Computed values

At the r²SCAN+U and HSE06 level, G-type Ce2Si2O7 shows a clamped-ion dielectric permittivity ε(∞) of 3.13, a vibrational part of the static dielectric constant of 9.86, a real part of the refractive index of 1.77, a double refraction of 0.010, a reflectance in the transparent region below the gap of 0.077 and an electronic polarisability of 15.4 Å³ per formula unit. As measured, Ce2Si2O7 (phase not stated) has a refractive index of 1.77 (at 589 nm).
At the HSE06 level, Ba3Tm4O9 (space group R32) shows a clamped-ion dielectric permittivity ε(∞) of 3.70, a real part of the refractive index of 1.92, a double refraction of 0.028, a reflectance in the transparent region below the gap of 0.100 and an electronic polarisability of 29.5 Å³ per formula unit.
According to HSE06, BaMgSnTe3 (space group P21/m, #11) has a clamped-ion dielectric permittivity ε(∞) of 7.60, a real part of the refractive index of 2.76, a double refraction of 0.410, a reflectance in the transparent region below the gap of 0.219 and an electronic polarisability of 36.2 Å³ per formula unit.
At the r²SCAN level, YMoN3 (space group P21/m) (remark: has imaginary modes) shows a clamped-ion dielectric permittivity ε(∞) of 7.84, a real part of the refractive index of 2.80, a double refraction of 0.491, a reflectance in the transparent region below the gap of 0.224, an electronic polarisability of 12.9 Å³ per formula unit and a highest LO frequency of the IR-active modes of 937 cm⁻¹.
At the r²SCAN level, Ca4P6O19 (space group P-1, #2) shows a clamped-ion dielectric permittivity ε(∞) of 2.59, a vibrational part of the static dielectric constant of 5.49, a real part of the refractive index of 1.61, a double refraction of 0.013, a reflectance in the transparent region below the gap of 0.054 and an electronic polarisability of 30.8 Å³ per formula unit.
According to HSE06, MgHfF6 (space group Fm-3m, #225) has a clamped-ion dielectric permittivity ε(∞) of 1.88, a real part of the refractive index of 1.37, a double refraction of 0.000, a reflectance in the transparent region below the gap of 0.024 and an electronic polarisability of 6.81 Å³ per formula unit.
According to HSE06, Rb3TiF7 (space group P4/mbm, #127) has a clamped-ion dielectric permittivity ε(∞) of 2.13, a real part of the refractive index of 1.46, a double refraction of 0.015, a reflectance in the transparent region below the gap of 0.035 and an electronic polarisability of 12.6 Å³ per formula unit.
According to r²SCAN, Ga8SbAs7 (space group F-43m, #216) has a clamped-ion dielectric permittivity ε(∞) of 12.4, a vibrational part of the static dielectric constant of 1.92, a real part of the refractive index of 3.53, a double refraction of 0.000, a reflectance in the transparent region below the gap of 0.312 and an electronic polarisability of 71.1 Å³ per formula unit.
According to r²SCAN+rVV10 and HSE06, Cu3(SeO3)2F2 (space group C2/m, #12) has a clamped-ion dielectric permittivity ε(∞) of 3.44, a real part of the refractive index of 1.85, a double refraction of 0.203, a reflectance in the transparent region below the gap of 0.090, an electronic polarisability of 18.1 Å³ per formula unit and a highest LO frequency of the IR-active modes of 872 cm⁻¹.
According to HSE06, La3BeCrS7 (space group P63, #173) has a clamped-ion dielectric permittivity ε(∞) of 6.34, a real part of the refractive index of 2.52, a double refraction of 0.060, a reflectance in the transparent region below the gap of 0.186 and an electronic polarisability of 41.0 Å³ per formula unit.
According to HSE06, N2H9InP2O8 (space group Fdd2) has a clamped-ion dielectric permittivity ε(∞) of 2.57, a real part of the refractive index of 1.60, a double refraction of 0.018, a reflectance in the transparent region below the gap of 0.054 and an electronic polarisability of 16.1 Å³ per formula unit.
According to HSE06, BaMg(CO3)2 (space group R-3c, #167) has a clamped-ion dielectric permittivity ε(∞) of 2.63, a real part of the refractive index of 1.62, a double refraction of 0.166, a reflectance in the transparent region below the gap of 0.056 and an electronic polarisability of 10.3 Å³ per formula unit. Experiment gives it a refractive index of 1.519 (at 589 nm, along c, 298 K, immersion).
At the HSE06 level, Ca2CuF6 (space group Cmce, #64) shows a clamped-ion dielectric permittivity ε(∞) of 2.21, a real part of the refractive index of 1.49, a double refraction of 0.018, a reflectance in the transparent region below the gap of 0.038 and an electronic polarisability of 7.94 Å³ per formula unit.
According to HSE06, tetragonal scheelite BiVO4 (space group I41/a) has a clamped-ion dielectric permittivity ε(∞) of 5.97, a real part of the refractive index of 2.44, a double refraction of 0.172, a reflectance in the transparent region below the gap of 0.176 and an electronic polarisability of 11.3 Å³ per formula unit. Experiment gives BiVO4 (phase not stated) a refractive index of 2.45 (at 670 nm, mean index).
According to HSE06, KMnP (space group P4/nmm, #129) has a clamped-ion dielectric permittivity ε(∞) of 6.37, a real part of the refractive index of 2.52, a double refraction of 0.438, a reflectance in the transparent region below the gap of 0.187 and an electronic polarisability of 10.2 Å³ per formula unit.
According to HSE06, ThNF (space group R-3m, #166) has a clamped-ion dielectric permittivity ε(∞) of 4.64, a real part of the refractive index of 2.15, a double refraction of 0.244, a reflectance in the transparent region below the gap of 0.134 and an electronic polarisability of 6.17 Å³ per formula unit.
At the r²SCAN level, Mg4Sb2O (space group I4/mmm) shows a clamped-ion dielectric permittivity ε(∞) of 9.94, a vibrational part of the static dielectric constant of 15.9, a real part of the refractive index of 3.15, a double refraction of 0.071, a reflectance in the transparent region below the gap of 0.269 and an electronic polarisability of 24.0 Å³ per formula unit.
According to HSE06, rock-salt CsH (space group Fm-3m, #225) has a clamped-ion dielectric permittivity ε(∞) of 2.89, a real part of the refractive index of 1.70, a double refraction of 0.000, a reflectance in the transparent region below the gap of 0.067 and an electronic polarisability of 5.74 Å³ per formula unit. Experimentally, CsH (Fm-3m) has a refractive index of 1.28 (at 589 nm).
At the r²SCAN level, Ba6HfO8 (space group Fm-3m, #225) shows a clamped-ion dielectric permittivity ε(∞) of 3.65, a vibrational part of the static dielectric constant of 19.6, a real part of the refractive index of 1.91, a double refraction of 0.000, a reflectance in the transparent region below the gap of 0.098 and an electronic polarisability of 34.9 Å³ per formula unit.
At the r²SCAN level, CuCdGaS3 (space group Cm, #8) shows a clamped-ion dielectric permittivity ε(∞) of 7.17, a vibrational part of the static dielectric constant of 3.17, a real part of the refractive index of 2.68, a double refraction of 0.051, a reflectance in the transparent region below the gap of 0.208 and an electronic polarisability of 19.9 Å³ per formula unit.
According to HSE06, ZnGa2Te2Se2 (space group C2, #5) has a clamped-ion dielectric permittivity ε(∞) of 7.57, a real part of the refractive index of 2.75, a double refraction of 0.055, a reflectance in the transparent region below the gap of 0.218 and an electronic polarisability of 31.0 Å³ per formula unit.
According to HSE06, orthorhombic Li3VF6 has a clamped-ion dielectric permittivity ε(∞) of 2.13, a real part of the refractive index of 1.46, a double refraction of 0.035, a reflectance in the transparent region below the gap of 0.035 and an electronic polarisability of 6.56 Å³ per formula unit.
At the HSE06 level, Mn3O2(BO3) (space group Pbam) shows a clamped-ion dielectric permittivity ε(∞) of 4.88, a real part of the refractive index of 2.21, a double refraction of 0.404, a reflectance in the transparent region below the gap of 0.142 and an electronic polarisability of 12.5 Å³ per formula unit.
According to r²SCAN, CaBe2N2 (space group I4/mcm, #140) has a clamped-ion dielectric permittivity ε(∞) of 4.77, a vibrational part of the static dielectric constant of 9.22, a real part of the refractive index of 2.19, a double refraction of 0.039, a reflectance in the transparent region below the gap of 0.138 and an electronic polarisability of 6.97 Å³ per formula unit.
According to HSE06, Mg2Cr2O7 (space group P-1, #2) has a clamped-ion dielectric permittivity ε(∞) of 3.82, a real part of the refractive index of 1.95, a double refraction of 0.108, a reflectance in the transparent region below the gap of 0.104 and an electronic polarisability of 15.1 Å³ per formula unit.
At the HSE06 level, beta-La2WO6 (space group P212121, #19) shows a clamped-ion dielectric permittivity ε(∞) of 4.40, a real part of the refractive index of 2.10, a double refraction of 0.010, a reflectance in the transparent region below the gap of 0.126 and an electronic polarisability of 15.9 Å³ per formula unit.
According to r²SCAN, BaTiGe3O9 (space group P-6c2) has a clamped-ion dielectric permittivity ε(∞) of 3.42, a vibrational part of the static dielectric constant of 9.24, a real part of the refractive index of 1.85, a double refraction of 0.072, a reflectance in the transparent region below the gap of 0.089 and an electronic polarisability of 21.9 Å³ per formula unit. As measured, BaTiGe3O9 (hexagonal, benitoite-like superstructure) has a refractive index of 1.838 (single crystal, at 589 nm, in the basal plane, 298 K, quenched).
At the r²SCAN level, half-Heusler TiCoAs shows a clamped-ion dielectric permittivity ε(∞) of 17.7, a vibrational part of the static dielectric constant of 10.5, a real part of the refractive index of 4.20, a double refraction of 0.000, a reflectance in the transparent region below the gap of 0.379 and an electronic polarisability of 8.72 Å³ per formula unit.
At the HSE06 level, SrMn2Sb2 (space group P-3m1, #164) shows a clamped-ion dielectric permittivity ε(∞) of 9.36, a real part of the refractive index of 3.06, a double refraction of 0.003, a reflectance in the transparent region below the gap of 0.257 and an electronic polarisability of 24.4 Å³ per formula unit.
According to r²SCAN, BaCaTa2O7 (space group Immm, #71) has a clamped-ion dielectric permittivity ε(∞) of 4.27, a vibrational part of the static dielectric constant of 41.4, a real part of the refractive index of 2.07, a double refraction of 0.052, a reflectance in the transparent region below the gap of 0.121 and an electronic polarisability of 19.3 Å³ per formula unit.
According to HSE06, BaPdWO6 (space group P312) has a clamped-ion dielectric permittivity ε(∞) of 4.65, a real part of the refractive index of 2.16, a double refraction of 0.521, a reflectance in the transparent region below the gap of 0.134 and an electronic polarisability of 17.9 Å³ per formula unit.
At the r²SCAN level, Y2WO6 (space group P212121, #19) shows a clamped-ion dielectric permittivity ε(∞) of 4.30, a vibrational part of the static dielectric constant of 13.8, a real part of the refractive index of 2.07, a double refraction of 0.034, a reflectance in the transparent region below the gap of 0.122 and an electronic polarisability of 14.6 Å³ per formula unit.